{"compound": "MoAg", "space_group": "Amm2", "method": "r2SCAN", "unit-cell parameter a [angstrom]": 4.101, "lattice constant b [angstrom]": 7.842, "lattice constant c [angstrom]": 8.279, "D_calc [g/cm^3]": 10.17, "mean NN distance [angstrom]": 2.659}
{"compound": "InBiTe2", "space_group": "R3m", "method": "MACE-MPA-0 (machine-learned potential)", "K_0 [GPa]": 26}
{"compound": "Mg₂GeZnO₄", "space_group": "Pmm2", "method": "RPA@r2SCAN", "remark": "doubtful: it includes the strain energy of another functional's geometry", "E_form [eV/atom]": -2.00}
{"compound": "Li2BeSnTe4", "space_group": "I-4", "method": "rMGGAC", "hole effective mass m_h* harmonically averaged over directions [m_e]": 0.496}
{"compound": "Zr₂Si₃C₄Ge", "space_group": "I4̄m2", "method": "HSE06", "frequency of the lowest Γ-point optical mode (negative values denote imaginary frequencies) [1/cm]": 66.05}
{"compound": "Mo₃S₄SeTe", "space_group": "Cm", "system": "2 GPa", "method": "r2SCAN+D3(BJ)", "remark": "without LO-TO splitting", "maximum zone-center phonon frequency (no LO-TO splitting) [1/cm]": 447}
{"compound": "TaPt₂Cu", "space_group": "Pmmm", "method": "HISS+SOC", "calculated energy gap [eV]": 0.00}
{"compound": "Mg₂Zn₄S₂TeSe₃", "space_group": "C2", "method": "r2SCAN", "low-frequency dielectric constant": 8.6}
{"compound": "In2Ga3AsBi4", "space_group": "R3m", "method": "TPSS", "calculated energy gap [eV]": 0.00}
{"compound": "Cd₄SiGeO₈", "space_group": "F4̄3m", "system": "lattice fixed to that of Zn₄SiGeO₈", "method": "DD-r2SCANH", "calculated energy gap [eV]": 5.20}
{"compound": "Al₆PAs₄Sb", "space_group": "P3m1", "system": "lattice fixed to that of Ga₆PAs₄Sb", "method": "HISS", "calculated energy gap [eV]": 1.42}
{"compound": "KCaI₂Br", "space_group": "P1", "system": "+2% biaxial strain parallel to (001)", "method": "LDA", "calculated minimum direct energy gap [eV]": 3.713}
{"compound": "CdZn₃Se₂STe", "space_group": "Cm", "method": "r2SCAN", "frequency of the highest optical mode at Γ in the computed cell [1/cm]": 280.6, "enthalpy of mixing ΔH_mix from the Cm end members CdZn₃S₃Te and CdZn₃Se₃Te [meV atom⁻¹]": 2.130}
{"compound": "Na2SbO3F", "space_group": "I4mm", "method": "SevenNet-0 (machine-learned potential)", "G_H [GPa]": 43.00, "VRH Young's modulus [GPa]": 110.2, "elastic stiffness coefficient c11 [GPa]": 186.5, "elastic stiffness coefficient c12 [GPa]": 42.84, "elastic stiffness coefficient c13 [GPa]": 51.14, "elastic stiffness coefficient c33 [GPa]": 109.9}
{"compound": "C-type Lu₂Si₂O₇", "method": "PBEsol", "atomic volume [Å³/atom]": 12.5, "measured": "volume 12.51 Å³/atom (293 K, diffraction)"}
{"compound": "BaMgPO₄F", "space_group": "C2/c", "method": "PBEsol", "Θ_D (elastic) [K]": 363.1}
{"compound": "ZrSnGe₂O₈", "space_group": "Imm2", "method": "PET-MAD-S 1.6 (machine-learned potential)", "frequency of the lowest Γ-point optical mode (negative values denote imaginary frequencies) [1/cm]": 71.56, "isotropic average of the lattice thermal conductivity tensor at room temperature [W m-1 K-1]": 8.654, "direction-averaged lattice contribution to the thermal conductivity at room temperature with every element isotopically pure [W m-1 K-1]": 8.786}
{"compound": "CuCdGaS₃", "space_group": "Cm", "system": "-1.5% biaxial strain parallel to (001)", "method": "HSE06", "calculated energy gap [eV]": 1.46}
{"compound": "Cu₂Sc₂STe₃", "space_group": "C2", "system": "+1.5% biaxial strain parallel to (100)", "method": "PET-OMat-S+D3(BJ) (machine-learned potential)", "atomic volume [Å³/atom]": 22.6}
{"compound": "CuHgTlTe3", "space_group": "Cm", "method": "r2SCAN", "average nearest-neighbor distance at the 4-coordinate Tl site [angstrom]": 2.907}
{"compound": "In₃Al₂N₂As₃", "space_group": "R3m", "method": "r2SCAN+SOC", "remark": "doubtful: it includes the strain energy of another functional's geometry", "E_form [eV/atom]": -0.21}
{"compound": "TiMoCN", "space_group": "P4mm", "method": "r2SCAN", "atomic volume [Å³/atom]": 10.0}
{"compound": "Ca₂VO₃", "space_group": "Immm", "method": "r2SCAN+D3(BJ)", "remark": "doubtful", "electron band mass [m_e]": 1.51}
{"compound": "TiOs₂Sn", "space_group": "Fm3̄m", "method": "HSEsol", "remark": "without LO-TO splitting", "maximum zone-center phonon frequency (no LO-TO splitting) [1/cm]": 245}